Calculated properties

r2SCAN run on Cs2KIrH6 [Fm-3m], neutral K-on-Cs antisite, 40-atom cell finished: mean outward shift of the defect site's first shell of neighbours = -0.074 Å, largest shift of a host atom = 0.079 Å
LDA run on Ta2RuCo5 [Cmmm], W substituting for Ta, 1 in 8 (remark: doubtful: it includes the strain energy of another functional's geometry) finished: substitution energy = 0.54 eV
PBEsol run on NbAsO5 (100) surface [#85], film thickness 13.2 Å finished: electron affinity = 5.53 eV
PBEsol run on TiW [#59], Ti(W)[0] center (next to 12 Ti and 2 W), Ti-rich limit, 32-atom supercell finished: defect formation energy = 0.31 eV
optB88-vdW run on Ir5Co9 [#156], Au(Ir) center (site 3 of 5), doped with 20% gold finished: density of states within about 0.4 eV of the Fermi level = 1.222 states/eV per atom, spin polarisation near the Fermi level = -14.81 %, net spin moment of the cell = 14.43 μB, largest spin moment on one atom = 1.626 μB
PBEsol run on SnGe3S2Se2 [#160], Sn(Ge)[0] center (site 3 of 3), 32 atoms/cell finished: mean outward shift of the defect site's first shell of neighbours = 0.087 Å, largest shift of a host atom = 0.114 Å
r2SCAN run on Y2Cu2Ga (010) surface [#15], film thickness 5.4 Å finished: surface energy = 1.32 J/m²
DD-RSH-CAM run on ordered In0.2Ga0.8N [#44], C(N) center (next to 2 Ga and 2 In), 1-in-15 replacement finished: calculated widest gap near the Fermi level = 1.635 eV, calculated gap between filled and empty levels = 1.635 eV, net spin moment of the cell = 1 μB, largest spin moment on one atom = 0.452 μB [experiment: In0.2Ga0.8N (alloy, P63mc): band gap 2.58 eV (film, 51 nm, band-edge photoluminescence peak)]